EuPtSi3 (I4mm): calculated and measured properties

### Net moment
| source | value | notes |
|---|---|---|
| PBE | 0 μB/atom | calculated |
| lab | 1.36 μB | saturation moment per atom, tetragonal BaNiSn3-type, single crystal, in a saturating field, 2 K, magnetization |